## monoclinic Rb2Te5 [No. 12]
r2SCAN+rVV10 results
density: 4.94 g/cm³
energy above competing phases: -19 meV/atom
cohesive energy: 2.67 eV/atom

## triclinic AlNiTeO6 [No. 1]
r2SCAN+U results
magnetic moment: 0.11 μB/atom

## triclinic SnAgF6 [No. 2], start: HSE06
spin-polarised G0W0@HSE06 results
margin from the conduction edge up to the lowest empty d level by G0W0 from HSE06: 0.00 eV

## juangodoyite Na2CuC2O6 [No. 14]
r2SCAN+rVV10 results
remark: the magnetic order is undecided
magnetic moment: 0.09 μB/atom

## monoclinic Mn4SrO8 [No. 12]
r2SCAN meta-GGA results
largest atomic moment: 3.22 μB
magnetisation: 0.00 T
lead of parallel spins over the best other order: -16 meV per magnetic atom

## tetragonal FeMnCaGe2 (001) surface [No. 119]
r2SCAN meta-GGA results
work function: 2.68 eV

## cubic Pd6HoLiO8 [No. 200]
r2SCAN+rVV10 results
volume: 11.7 Å³/atom

## rhombohedral La4SrH10 [No. 166]
derived from the RPA on the volume (on r2SCAN's orbitals) results
density by the RPA: 4.797 g/cm³

## rhombohedral YBiB2O6 [No. 148]
the RPA on a reaction (on r2SCAN's orbitals, with some energies from r2SCAN) results
remark: from its rivals
mean voltage with Li down to 1.5 V by the RPA: 2.45 V

## cubic HfAu3Te4 [No. 215]
RPA, on the same equation results
energy given off on taking up O2 by the RPA: 10.01 eV per molecule

## trigonal AlSiTe3 [No. 162]
r2SCAN+rVV10 results
density: 4.99 g/cm³
energy above competing phases: -15 meV/atom
cohesive energy: 3.54 eV/atom

## scheelite-type RuKO4
r2SCAN meta-GGA results
largest atomic moment: 0.37 μB
magnetisation: 0.00 T
lab value: ordered moment = 0.57 μB (for Ru, estimated from a single weak magnetic reflection, at 3.5 K, by neutron diffraction, on a powder)

## monoclinic Mg2Si2AsP3 [No. 5]
AFQMC on cohesion (with the RPA's size correction) results
cohesive energy by AFQMC: 3.759 eV per atom
share of the cohesive energy that comes from correlation: 43 %

## hexagonal Ir19La5P12 [No. 189]
r2SCAN meta-GGA results
volume: 15.8 Å³/atom

## tetragonal AlMnFe2 [No. 139]
r2SCAN with spin-orbit coupling in second variation results
orbital moment of the most magnetic atom in r2SCAN: 0.014 μB

## Mg3(BO3)F3 [P63/m]
r2SCAN+rVV10 results
magnetic moment: 0.00 μB/atom

## CsHg8 [I4/mmm]
r2SCAN meta-GGA results
density: 10.05 g/cm³
energy above competing phases: 39 meV/atom
cohesive energy: 0.61 eV/atom
states at Fermi level: 0.29 per eV per atom

## tetragonal Be4KP3 [No. 123]
HSE06, on LAK's cells results
HSE06 gap's slope with the logarithm of the volume: 1.87 eV
HSE06 gap's slope with pressure: -32.6 meV per GPa

## triclinic AlSrSi5O2N7 (021) surface [No. 1]
r2SCAN meta-GGA results
remark: may be polar
surface energy: 2.06 J/m2

## cubic InP [No. 216]
HSE06 hybrid DFT results
magnetic moment: 0.00 μB/atom

## monoclinic AlMnB (112) surface [No. 12]
r2SCAN meta-GGA results
work function: 4.47 eV

## monoclinic SnGa4O8 (20-1) surface [No. 12]
r2SCAN meta-GGA results
surface energy: 0.83 J/m2

## tetragonal Ta2La3N6 [No. 139]
r2SCAN meta-GGA results
magnetic moment: 0.00 μB/atom

## orthorhombic CuCsO [No. 63]
r2SCAN meta-GGA results
formation energy: -1.07 eV/atom